First-principles data

trigonal LaHfNbO<sub>6</sub> (space group P-31c, trigonal) by PBEsol => volume per atom 14.1 Å3/atom
orthorhombic Ga<sub>6</sub>P<sub>2</sub>As<sub>3</sub>Sb (space group Pmm2, orthorhombic) by GFN1-xTB (tight binding) => volume per atom 24.2 Å3/atom
K2NiF4-type Ba<sub>2</sub>SnO<sub>4</sub>, (001) plane strained biaxially by -1.6% by PET-OMat-S (machine-learned potential) => volume per atom 16.8 Å3/atom [expt.: unstrained Ba2SnO4 (I4/mmm): volume = 16.17 Å³/atom (diffraction)]
trigonal Sr<sub>2</sub>PI (space group P-3m1, trigonal) by r²SCAN => volume per atom 35.4 Å3/atom
orthorhombic HgCd<sub>4</sub>Se<sub>4</sub>Te (space group Imm2, orthorhombic) by LDA => volume per atom 28.8 Å3/atom
PbO (space group Imm2), -0.8% biaxial strain in the (001) plane by PBEsol => volume per atom 19.2 Å3/atom [expt.: unstrained PbO (P4/nmm): volume = 19.83 Å³/atom (295 K, diffraction)]
monoclinic AlGa<sub>3</sub>SnAs<sub>2</sub>Se (space group Cm, monoclinic) by PBEsol => volume per atom 24.6 Å3/atom
AgCu2VSe4 (space group P-42m) by BLYP => volume per atom 27.6 Å3/atom
tetragonal ScTiAu<sub>4</sub>Al<sub>2</sub> (space group P4/mmm, tetragonal) by MACE-MPA-0 (machine-learned potential) => volume per atom 17.3 Å3/atom
orthorhombic LiAgSe (space group Cmme, orthorhombic) by r²SCAN => volume per atom 21.6 Å3/atom
tetragonal MgLaY (space group I4mm, tetragonal) by r²SCAN => volume per atom 31.8 Å3/atom
ZrIrZnIn (space group F-43m), -1% uniaxial strain along [110] by r²SCAN => volume per atom 17.3 Å3/atom
trigonal InAlNSb (space group P3m1, trigonal) by r²SCAN => volume per atom 21.6 Å3/atom
cubic MnZn<sub>3</sub>O<sub>4</sub> (space group P-43m, cubic) by HISS => volume per atom 12.1 Å3/atom
tetragonal Ti<sub>3</sub>Mo<sub>2</sub>Ni (space group P4/mmm, tetragonal) by TPSS => volume per atom 14.8 Å3/atom
rhombohedral AuBiTe<sub>2</sub> (space group R-3m, rhombohedral) by TPSS => volume per atom 28.7 Å3/atom
tetragonal NbVAu<sub>2</sub> (space group P4/mmm, tetragonal), (110) plane strained biaxially by -0.75% by optPBE-vdW => volume per atom 16.7 Å3/atom
monoclinic ZrTiS<sub>3</sub>Se (space group Cm, monoclinic) by rVV10 => volume per atom 22.1 Å3/atom
rhombohedral InAl<sub>4</sub>N<sub>2</sub>P<sub>3</sub> (space group R3m, rhombohedral), (10-10) plane strained biaxially by +2% by r²SCAN => volume per atom 17.7 Å3/atom
monoclinic CaZnP (space group C2/m, monoclinic), uniaxial strain ε = +2% along [010] by PET-MAD-S 1.6+D3(BJ) (machine-learned potential) => volume per atom 20.8 Å3/atom
hexagonal Ti<sub>2</sub>RhPtGe<sub>2</sub> (space group P-6m2, hexagonal) by HSE06 => volume per atom 14.8 Å3/atom
CrB-type YSi (space group Cmcm, orthorhombic) by r²SCAN => volume per atom 21.7 Å3/atom
cubic PtGe<sub>2</sub> (space group Fm-3m, cubic) by TPSS => volume per atom 18.5 Å3/atom [expt.: PtGe2 (Pnnm): volume = 17.39 Å³/atom (diffraction)]
trigonal TiSi<sub>4</sub>TaC<sub>6</sub> (space group P3m1, trigonal), (10-10) plane strained biaxially by +1.2% by r²SCAN+SOC => volume per atom 11.6 Å3/atom